Computed values

SrIr2B2 (Fddd, #70); r2SCAN+SOC; N(E) within ~0.4 eV of E_F: 0.177 states/eV per atom
Mn2Bi3 (R-3c, #167), (10-11) surface plane, thickness t = 8.5 Å; PBEsol+DMFT; calculated E_g: 0.00 eV
Pb4SSe2Te (C2/m), (001) surface, 21.3 Å film; r2SCAN; calculated E_g: 0.93 eV
Zr2TaMoC4 (P1, #1); BLYP; N(E) within ~0.4 eV of E_F: 0.379 states/eV per atom
CaMgCu2P2 (P-3m1, #164), (11-20) surface plane, thickness t = 3.9 Å; PBEsol; ionization energy: 3.97 eV
FeZnSnO4 (Imma, #74), neutral Ar interstitial defect, 28-atom simulation cell; r2SCAN+rVV10; N(E) within ~0.4 eV of E_F: 0.129 states/eV per atom; electron spin polarization in an energy window around E_F: -89.83 %; net magnetic moment of the simulation cell (spin only): 16.16 μB; largest atomic spin magnetic moment: 3.563 μB
SnGe2 (Imma, #74), (001) surface plane, 12.0 Å thick hydrogen-passivated film; MACE-MPA-0 (machine-learned potential); surface energy γ relative to the bulk crystal and gas-phase H2: 0.509 J/m2
Sr2Sb (I4/mmm, #139), (100) surface plane, thickness t = 4.9 Å; PET-MAD-S 1.6 (machine-learned potential); surface energy per unit area: 0.42 J/m2
Sc3HfPd4 (R-3m, #166), Nb at the Hf position, 1/4 substitution; r2SCAN; N(E) within ~0.4 eV of E_F: 0.750 states/eV per atom
Bi2Sb2Ga2Te9 (C2/m, #12), 2D form, N = 2 layers; SG4 (remark: doubtful: the gap is so narrow that the bands may be crossed or inverted); calculated smallest direct gap: 0.263 eV
Ti3CuAl2 (P2/m, #10), Co at the Cu position, 1/4 substitution; r2SCAN; substitution energy: 0.04 eV
WRu3 (I4/mmm, #139), (100) surface plane, thickness t = 9.5 Å; r2SCAN; N(E) within ~0.2 eV of E_F: 0.922 states/eV per atom
Mg5Zn (R32, #155), (10-10) surface plane, thickness t = 9.2 Å; r2SCAN; N(E) within ~0.2 eV of E_F: 0.415 states/eV per atom
orthorhombic LaYO3 (Pnma); vdW-DF-cx (remark: doubtful: it includes the strain energy of another functional's geometry); ΔH_f: -3.74 eV/atom
HfZrSnN (P-6m2), neutral Sn-on-Zr antisite, 32-atom cell, from the pure elements; r2SCAN+rVV10+SOC (remark: doubtful: it includes the strain energy of another functional's geometry); E_form: 4.13 eV
Ir3Se2Te4 (C2/m), (110) surface, 7.7 Å film; BLYP; work function Φ: 4.59 eV
CsCl2 (C2/m, #12), (010) surface plane, thickness t = 7.1 Å; HSE06; calculated smallest direct gap: 2.243 eV
YAg2Al2 (P4/nmm, #129); PBEsol; ΔH_f: -0.37 eV/atom
Ba2ZrTiO6 (Fm-3m, #225), In at the Ti position, 1/4 substitution; r2SCAN; unit cell dimension a: 8.261 Å; average of the 6 shortest interatomic distances from the doping site: 2.117 Å; lattice volume change on a per-atom basis: 2.602 %
AuGeP2 (I-42d, #122); r2SCAN; N(E) within ~0.2 eV of E_F: 0.480 states/eV per atom
PtNi2Al3 (P-3m1, #164), (10-10) surface plane, thickness t = 7.2 Å; HISS (remark: doubtful); N(E) within ~0.2 eV of E_F: 0.302 states/eV per atom
YScInN3 (P4/nmm, #129), (100) surface plane, thickness t = 9.9 Å; HSE06; surface energy per unit area: 2.09 J/m2
IrPdCuGa (F-43m, #216), (110) surface plane, thickness t = 8.4 Å; r2SCAN; N(E) within ~0.2 eV of E_F: 0.525 states/eV per atom
NiC4N6 (P42/mnm, #136); r2SCAN+rVV10; largest atomic spin magnetic moment: 1.678 μB [measured: NiC4N6 (Pnnm): ordered moment = 2.21 μB (for Ni, neutron powder diffraction)]
Rh2ZnB (Cmcm); r2SCAN; N(E) within ~0.2 eV of E_F: 0.328 states/eV per atom
Li2PbF6 (P-31m), (11-20) surface, 5.0 Å film; LDA; ionization energy: 8.78 eV
Ir2Al3 (P-3m1, #164), neutral Ir vacancy, Al-rich environment, 45 atoms per supercell; optB88-vdW (remark: doubtful: it includes the strain energy of another functional's geometry); E_form: -0.45 eV
Hf3ZrS4Se4 (P2/m, #10), neutral Se vacancy (next to 1 Hf and 2 Zr), relative to the pure elements, supercell of 24 atoms; r2SCAN+D3(BJ); E_form: 3.83 eV
PtAg2 (P2/m), (100) surface, 6.9 Å film; PBEsol; surface energy per unit area: 1.21 J/m2
Cs2Ga2As2O, (110)-oriented film, around 8 Å in thickness, indices relative to the ordered structure's axes, outermost Cs exchanged for Rb; LDA; E_vac − E_CBM: 2.42 eV
CdZn2Te3 (Cc, #9), Hg at the Cd position, 1/6 substitution; r2SCAN+D3(BJ)-ATM (remark: doubtful: it includes the strain energy of another functional's geometry); substitution energy: 0.71 eV
MgSnZn2O4 (Pmm2); r2SCAN+D3(BJ); calculated maximum gap around the Fermi energy: 1.601 eV; calculated E_gap (HOMO-LUMO): 1.601 eV